A two-dimensional crystal of Ge2SeS (space group No. 26) (2-layer-thick film) was studied in DFT (LDA), where its theoretical band gap equals 1.10 eV. In the lab, bulk Ge2SeS (alloy, Pnma) shows a band gap of 1.28 eV (optical absorption).
the hexagonal lithium iodate (10-10) surface (14.0 Å thick film) was studied in DFT-PBEsol, where its surface energy equals 0.50 J/m².
CrB-type scandium monosilicide was studied in optB88-vdW (remark: doubtful: it includes the strain energy of another functional's geometry), where its energy of formation equals -0.81 eV per atom.
the PtCu2 (11-20) surface (space group No. 164) (5.4 Å thick film) was studied in DFT-PBE, where its work function equals 4.71 eV.
Within DFT-PBEsol, Cl substituting for O (site 3 of 4) in MgZnW2O8 (space group P2) (1 in 16) is found to have a theoretical widest gap near the Fermi level of 2.492 eV and a theoretical gap between filled and empty levels of 0.428 eV.
Within DFT-PBE, As substituting for Se in SnSe2 (space group I-42d) (1 in 20) is found to have a net spin moment of the cell of 1 μB and a largest spin moment on one atom of 0.401 μB.
Tin on the antimony site in InGaPSb (space group No. 25) (sublattice concentration 1/8) was studied in DFT-PBE (remark: doubtful), where its net spin moment of the cell equals 0.236 μB and its largest spin moment on one atom equals 0.032 μB.
A two-dimensional crystal of Sc2Se2Te (space group No. 160) (layer count 1) was studied in rev-vdW-DF2 (remark: doubtful), where its ionization potential equals 5.60 eV.
NiPtGeSi (space group No. 31) was studied in DFT-PBE, where its volume equals 14.8 Å³ per atom.
The (100) surface of β-SrSi2 (space group I41/amd) (8.8 Å film) was studied in DFT-PBEsol, where its work function equals 3.17 eV.
Within RPBE, arsenic on the selenium site in Pb4S3Se (space group No. 139) (sublattice concentration 1/4) is found to have a theoretical widest gap near the Fermi level of 0.302 eV and a theoretical gap between filled and empty levels of 0.000 eV.
The (11-20) surface of Pb2SSe (space group R-3m) (8.5 Å film) was studied in DFT-PBEsol, where its electron affinity equals 3.53 eV.